Benchmark for RbGdSe2 (R-3m)

Lattice constant c: calculated: PBEsol 23.55 Å | lab: 23.689 Å (153 K, diffraction)
Volume: calculated: r2SCAN 31.38 Å³/atom; MACE-MPA-0 (machine-learned potential) 32.12 Å³/atom; PBEsol 30.21 Å³/atom; PET-OMat-S (machine-learned potential) 31.93 Å³/atom; r2SCAN+rVV10 30.76 Å³/atom; PBE 31.89 Å³/atom; HISS 31.28 Å³/atom | lab: 30.84 Å³/atom (153 K, diffraction)
Lattice constant a: calculated: PBEsol 4.216 Å | lab: 4.247 Å (153 K, diffraction)